compound, space group, case, method, remark, result, observed
Be₂HgZnTe₄, #25, -, r²SCAN+rVV10, doubtful, direction-averaged hole mass m_h (harmonic mean) 0.274 mₑ, -
BeZn₅S₄Te₂, #156, -, DFT-LDA, -, calculated E_g (direct) 0.261 eV, -
Ag₄SrSb₂, #166, -, r²SCAN, -, calculated density 7.675 g/cm^3; mean nearest-neighbor separation 2.898 Å; a 4.750 Å; cell parameter along the c axis 25.34 Å; average of the 4 shortest interatomic distances from the Sb site 2.814 Å, "a = 4.74, c = 25.029 Å (295 K, diffraction)"
Nb₂O₅ (niobium pentoxide), #12, -, r²SCAN, -, lowest optical phonon frequency at Γ (imaginary shown as negative) 86.79 cm⁻¹; direction-averaged optical dielectric constant 3.977; polarization-averaged long-wavelength refractive index 1.994, "Nb2O5 (B, C2/c): refractive index = 2.64 (at 632.8 nm)"
CdAl₄As₄S, #160, -, r²SCAN, -, direction-averaged hole mass m_h (harmonic mean) 0.327 mₑ, -
VB₂ (vanadium diboride), #166, +0.8% [0001] uniaxial strain, r²SCAN, -, density of states within about 0.2 eV of the Fermi energy 0.189 states/eV per atom; energy difference ΔE with respect to the unstrained lattice 0.994 meV/atom; longitudinal stress in uniaxial tension (+) or compression (−) 4.510 GPa, -
Zr₂CrZn₃, #166, -, GGA-PBEsol, -, calculated density 7.516 g/cm^3; mean nearest-neighbor separation 2.689 Å; a 5.072 Å; cell parameter along the c axis 12.81 Å; average of the 6 shortest interatomic distances from the Cr site 2.589 Å, -
Ba₂P, #58, -, HSE12s, without LO-TO splitting, highest optical phonon frequency at Γ 192 cm⁻¹, -
HfSiCSn, R3m, on the lattice of GeSiCSn, HSE, -, calculated bandgap 0.00 eV, -
YMgLa₂, #225, -, MS-PBEl, -, density of states within about 0.2 eV of the Fermi energy 1.229 states/eV per atom; average v_F 3.184 10⁵ m/s, -
ZrSiN2O, Cc, -, PET-OMAD-S (machine-learned potential), -, bulk modulus 148 GPa, -
Na₂HgSiS₃Se, #8, -, r²SCAN+D3(BJ)-ATM, -, heat of formation -0.93 eV atom⁻¹, -
InGa₃P₂Sb₂, #156, biaxially strained by -1.5% in the (0001) plane, r²SCAN, -, a 4.106 Å; cell parameter along the c axis 13.83 Å; calculated density 5.176 g/cm^3; mean nearest-neighbor separation 2.489 Å; distance from indium to the closest atom in its first coordination shell 2.536 Å; longest In–neighbour distance in the first coordination sphere 2.571 Å, -
Ta₃Al₅, #65, -, WC, doubtful: it includes the strain energy of another functional's geometry, heat of formation -0.22 eV atom⁻¹, -
BaSrSbCl, #160, -, GGA-PBEsol, -, lowest optical phonon frequency at Γ (imaginary shown as negative) 76.14 cm⁻¹, -
ZrCoZn, #63, -, r²SCAN, -, longest Zr–neighbour distance in the first coordination sphere 3.324 Å, -
corundum vanadium sesquioxide, #167, "ε_biax = +2% in the (112̄0) plane, all other strains zero", PET-OMat-S (machine-learned potential), doubtful: it relaxed to a cell whose proportions differ from the given one's by over 8%, energy difference ΔE with respect to the unstrained lattice 10.74 meV/atom; average of the two in-plane principal stresses (tension taken as positive) 7.633 GPa, -
Pt₃Ga, #221, in the Pt₃Pb lattice, HSE, -, density of states within about 0.2 eV of the Fermi energy 0.686 states/eV per atom; average v_F 3.731 10⁵ m/s, -
Ti6HfTa2In3, Cmmm, -, GGA-PBEsol, without LO-TO splitting, highest optical phonon frequency at Γ 242 cm⁻¹, -
MoWO₅, #38, -, PET-MAD-S 1.6 (machine-learned potential), without LO-TO splitting, highest optical phonon frequency at Γ 741 cm⁻¹, -
La₅Te, #123, -, HSE, -, density of states within about 0.2 eV of the Fermi energy 0.886 states/eV per atom, -
Y₂GaC, #166, -, LDA (VWN), -, density of states within about 0.2 eV of the Fermi energy 0.889 states/eV per atom; average v_F 2.917 10⁵ m/s, -
LuAsO₄ (lutetium arsenate), #141, -, r²SCAN, -, calculated density 6.847 g/cm^3; mean nearest-neighbor separation 1.788 Å; a 6.976 Å; cell parameter along the c axis 6.257 Å, "a = 6.949, c = 6.227 Å (zircon)"
TaFe₄Pd, #216, -, GGA-PBEsol, -, heat of formation -0.19 eV atom⁻¹, -